DFT results

Within DFT-HSE06, ordered In₀.₂₅Ga₀.₃₇₅Al₀.₃₇₅N (Cm) is found to have a calculated widest gap near the Fermi level of 2.609 eV and a calculated gap between filled and empty levels of 2.609 eV. Within evGW@r2SCAN, a Cs-on-Rb substitution (4-fold site) in PdRb₂O₂ (Cmc2₁) (sublattice concentration 1/12) is found to have a calculated widest gap near the Fermi level of 3.783 eV and a calculated gap between filled and empty levels of 3.783 eV. A neutral O vacancy defect (4-fold site) in actinium oxide (P3̄m1) (30 atoms/cell) was studied in DSH, where its calculated widest gap near the Fermi level equals 3.761 eV and its calculated gap between filled and empty levels equals 1.897 eV. Within DFT-HSE06, an Ag-on-Pb substitution (site 1 of 2) in Pb₃S₂Te (C2/c) (sublattice concentration 1/18) is found to have a calculated widest gap near the Fermi level of 1.036 eV and a calculated gap between filled and empty levels of 0.000 eV. ordered InCl₀.₂₅I₀.₇₅ (Cmmm) was studied in HISS, where its calculated widest gap near the Fermi level equals 1.666 eV and its calculated gap between filled and empty levels equals 1.666 eV. Sc substituting for Ag in chalcopyrite AgInSe2 (I-42d) (1 in 10) was studied in DFT-HSE06 (remark: doubtful: a hybrid seldom loses a moment, so this one has probably kept a false state from its start), where its calculated widest gap near the Fermi level equals 0.784 eV, its net spin moment of the cell equals 0.000 μB and its largest spin moment on one atom equals 0.000 μB. In experiments on undoped AgInSe2 (chalcopyrite, I-42d), the band gap is 1.24 eV (300 K). A Cl-on-I substitution in LaFBrI (R3m) (sublattice concentration 1/7) was studied in vdW-DF3-opt1, where its calculated widest gap near the Fermi level equals 3.042 eV and its calculated gap between filled and empty levels equals 3.042 eV. TeO3 (R-3c) was studied in DFT-HSE06, where its calculated widest gap near the Fermi level equals 2.933 eV and its calculated gap between filled and empty levels equals 2.933 eV. Measurements on it find a band gap of 3.25 eV (VF3-type rhombohedral (phase I, beta-TeO3), powder).